DFT results

* alpha-gallium phosphate (space group P3121): GW (G₀W₀@r2SCAN) computed energy band gap 8.31 eV [measured: band gap = 7.1 eV]
* monoclinic ordered Cs1.5Li0.5USe3 (space group C2/m): r2SCAN+rVV10 E_form -1.57 eV atom⁻¹
* Mg2NiBr6 (space group C2/m): HSE06 computed minimum direct band gap 3.71 eV
* monoclinic K3PuO4(OH)2·2H2O (space group P21/c): r2SCAN V/N 12.1 Å³/atom